First-principles data

BaMgAsF (P4/nmm, tetragonal), (100) slab, thickness t = 6.5 Å by r²SCAN+SOC => ionization potential 3.70 eV
intermetallic TiAu$_2$Cu (P4/mmm, tetragonal), Pd-on-Au substitution (Pd$_\text{Au}$), on 1 of 16 sublattice sites by DFT (r2SCAN) => a 2.999 Å, lattice constant c 6.941 Å, ⟨d$_{NN}$⟩ (dopant site, 13-fold coordination) 2.841 Å, ΔV/V (per-atom volumes) -0.534 %
In5GaN2As4 (Cm) by DFT (r2SCAN) => average volume per atom 22.8 Å³/atom
Hg2Zn4SeTe5 (P3m1), neutral O interstitial, 36-atom cell, from the pure elements by MACE-MPA-0 (machine-learned potential) (remark: doubtful) => defect formation energy -0.51 eV
intermetallic ZrTiCu (I4mm, tetragonal), (100) slab, thickness t = 9.2 Å by r²SCAN-L (remark: doubtful: it includes the strain energy of another functional's geometry) => surface formation energy 2.00 J m-2
calcium magnesium palladium antimonide (Ca$_2$MgPd$_3$Sb$_4$) (P$\bar{4}$m2, tetragonal), neutral Ca self-interstitial (Ca$_\text{i}$), 30 atoms per supercell, pure elements as reference by GAM (remark: doubtful: it includes the strain energy of another functional's geometry) => defect formation energy 1.20 eV
Si$_5$Ge$_3$N$_{16}$ (P$\bar{1}$, triclinic) by DFT (PBEsol) (remark: doubtful: two programs disagree under PBEsol) => E$_{form}$ -0.41 eV per atom
intermetallic La$_2$PdAl$_2$ (C2/m, monoclinic), Ni-on-Al substitution (Ni$_\text{Al}$) (4-fold site), on 1 of 12 sublattice sites by DFT (r2SCAN) => ΔE$_{sub}$ 0.77 eV
intermetallic Mn$_2$Pd$_6$Ag (C2/m, monoclinic), (100) slab, thickness t = 8.2 Å by DFT (r2SCAN) (remark: not the ground state) => mean NN distance 2.658 Å, slab thickness between the outermost nuclei 6.728 Å, shortest interatomic distance 2.624 Å
zirconium tin sulfide (ZrSnS$_4$) (Pmn2$_1$, orthorhombic), nanosheet, 2L by hybrid DFT (HSE06) => ionization potential 7.26 eV
VPt3S2Se6 (Pm), sheet, 2 layers by r²SCAN+D3(BJ) => net magnetic moment μ 0.08 μB per atom
SrCaCu2P2 (P-3m1) by PET-MAD-S 1.6 (machine-learned potential) => softest optical mode frequency at q = 0 (negative if unstable) 97.03 cm-1
lanthanum vanadium iridium silicide (La$_2$VIr$_4$Si$_3$) (P$\bar{4}$m2, tetragonal) by DFT-LDA => N(E) within ~0.4 eV of E$_F$ 0.697 states/eV per atom, maximum spin magnetic moment on a single atom 0.003 μ_B
WSiC$_2$ (R3m, rhombohedral), neutral vacant C site (Va$_\text{C}$) (4-fold site), 28-atom simulation cell by LAK => N(E) within ~0.4 eV of E$_F$ 0.358 states/eV per atom
Ga2S2Te (I41md) by PET-MAD-S 1.6 (machine-learned potential) => incompressibility 32 GPa
rock-salt SrO (Fm$\bar{3}$m, cubic), Rb-on-Sr substitution (Rb$_\text{Sr}$), on 1 of 16 sublattice sites by rev-vdW-DF2 (remark: doubtful: it includes the strain energy of another functional's geometry) => ΔE$_{sub}$ 4.60 eV
Rb$_2$ZrCl$_4$Br$_2$ (C2/m, monoclinic), (010) slab, thickness t = 14.5 Å by r²SCAN+SOC => electron affinity 3.69 eV
ruthenium silicide (Ru$_2$Si) (Pnma, orthorhombic) by BEEF-vdW (remark: doubtful: it includes the strain energy of another functional's geometry) => E$_{form}$ -0.39 eV per atom
titanium chromium nitride (Ti$_5$CrN$_6$) (C2/m, monoclinic), Hf-on-Ti substitution (Hf$_\text{Ti}$) (site 3 of 3), on 1 of 15 sublattice sites by PBEsol+DMFT (remark: not the ground state) => largest paramagnetic-state d-shell local moment at long times 1.493 μ_B, maximum instantaneous local moment of a d shell 2.216 μ_B
V$_2$CSn MAX phase (P6$_3$/mmc, hexagonal) by hybrid DFT (HSE06) => calculated E$_{gap}$ 0.00 eV
Y$_2$H$_2$BrI$_3$ (P3m1, trigonal), neutral vacant Y site (Va$_\text{Y}$) (site 1 of 2), 32-atom simulation cell by HSE06+D3(BJ) (remark: doubtful: the k-mesh, or the interpolation on it, may be too coarse) => calculated largest spacing between adjacent energy levels near the Fermi level 3.156 eV, total spin moment per cell 1 μ_B, maximum spin magnetic moment on a single atom 0.109 μ_B
reidite (ZrSiO$_4$) (I4$_1$/a, tetragonal), Cr-on-Zr substitution (Cr$_\text{Zr}$), on 1 of 8 sublattice sites by DFT (r2SCAN) (remark: doubtful) => ΔE$_{sub}$ 7.68 eV
gold silver antimonide (Au$_5$AgSb) (P4/mmm, tetragonal) by DFT (PBEsol) => average volume per atom 19.1 Å³/atom
intermetallic NbCoAl (Pnma, orthorhombic), (100) slab, thickness t = 12.1 Å by DFT (r2SCAN) => work function φ 4.26 eV
indium gallium aluminum antimonide (InGa$_2$AlSb$_4$) (P$\bar{4}$2m, tetragonal), neutral vacant Al site (Va$_\text{Al}$), 32 atoms per supercell, pure elements as reference by DFT (PBEsol) => defect formation energy 2.12 eV
In$_4$Ga$_2$PAs$_5$ (Pmm2, orthorhombic) by DFT (r2SCAN) => calculated largest spacing between adjacent energy levels near the Fermi level 0.321 eV, calculated ε(lowest unoccupied) − ε(highest occupied) 0.321 eV
Lu$_2$Si$_2$O$_7$ (P2$_1$/c, monoclinic), (010) slab, thickness t = 5.3 Å by DFT (PBEsol) => calculated E$_{gap}$ 3.51 eV [expt.: bulk Lu2Si2O7 (C2/m): optical gap = 7.15 eV (10 K, exciton peak in synchrotron VUV luminescence excitation)]
hafnium tantalum vanadium carbide (HfTa$_4$VC$_4$) (P2/m, monoclinic), neutral C self-interstitial (C$_\text{i}$), 30 atoms per supercell, pure elements as reference by r²SCAN+SOC (remark: doubtful: it includes the strain energy of another functional's geometry) => defect formation energy 0.29 eV
Sc2Ti2N3 (P-1) by GAM => N(E) within ~0.4 eV of E$_F$ 0.407 states/eV per atom
scandium telluride (ScTe) (P6$_3$/mmc, hexagonal), N-on-Te substitution (N$_\text{Te}$) (site 2 of 2), on 1 of 16 sublattice sites by hybrid DFT (HSE06) => N(E) within ~0.4 eV of E$_F$ 0.433 states/eV per atom
Mo$_2$CrWMn$_2$Al$_2$ (P$\bar{4}$m2, tetragonal) by DFT-LDA (remark: doubtful) => energy of mixing ΔE$_{mix}$ (reference states: MoCrMnAl and MoWMnAl, both in space group F$\bar{4}$3m) 8.260 meV atom⁻¹
intermetallic La$_8$CuSn$_2$ (P$\bar{1}$, triclinic), (010) slab, thickness t = 12.9 Å by HSE03 (remark: doubtful: it includes the strain energy of another functional's geometry) => surface formation energy 0.88 J m-2